Computed values

Q: What does HSE06@PBE give for MgO6Sn5 (No. 6) (at 2.5 GPa)?
A: The calculated smallest direct gap is 1.639 eV.

Q: What does r2SCAN give for Ge4Si3Sn (No. 215)?
A: The calculated smallest direct gap is 0.514 eV.

Q: What does HSE06@PBE give for SSeZn2 (No. 156)?
A: The calculated smallest direct gap is 2.392 eV.

Q: What does HSE06@PBE give for Br6K3La (No. 225)?
A: The calculated smallest direct gap is 4.854 eV.

Q: What does r2SCAN give for As2O7Zn2 (No. 12) (-1% uniaxial strain along [010])?
A: The calculated smallest direct gap is 3.107 eV.

Task: estimate the HSE06 result for K4Cl3Br (R-3m) (+1% biaxial strain in the (0001) plane).
Answer: calculated smallest direct gap 5.919 eV

Q: What does LAK give for Al2GaN3 (No. 156) (+2% biaxial strain in the (11-20) plane, other dimensions held)?
A: The calculated smallest direct gap is 3.539 eV.
Experiment gives Al2GaN3 (alloy, P63mc) a band gap of 4.87 eV (film, optical transmittance and reflectance).

Task: estimate the r2SCAN result for cubic perovskite CaHfO3 (at 6 GPa).
Answer: calculated smallest direct gap 4.653 eV

Task: estimate the HSE03 result for a 2D slab of Br6Mg2Sn (-1.6% biaxial strain in its plane).
Answer: calculated smallest direct gap 3.821 eV

Q: What does HSE06 give for HfO2 (No. 29) (+1.5% biaxial strain in the (001) plane, other dimensions held)?
A: The calculated smallest direct gap is 6.207 eV.
In the lab, unstrained HfO2 (monoclinic, P21/c) shows a smallest direct gap of 5.61 eV (powder, 300 K, diffuse reflectance).

Q: What does r2SCAN give for BIn5N6 (No. 157)?
A: The calculated smallest direct gap is 0.432 eV.

Q: What does optB88-vdW give for As3Cl3Pb2Sr2 (No. 8) (remark: doubtful: the gap is so narrow that the bands may be crossed or inverted)?
A: The calculated smallest direct gap is 0.182 eV.

Q: What does LDA give for GeN4Si2 (No. 11)?
A: The calculated smallest direct gap is 3.586 eV.

Task: estimate the HSE06@PBE result for O2SnZn (No. 129).
Answer: calculated smallest direct gap 2.106 eV

Task: estimate the r2SCAN result for K6Se4Zn (No. 186) (-0.75% biaxial strain in the (0001) plane).
Answer: calculated smallest direct gap 2.165 eV

Q: What does r2SCAN0 give for ZrGeSiO6 (P2)?
A: The calculated smallest direct gap is 7.298 eV.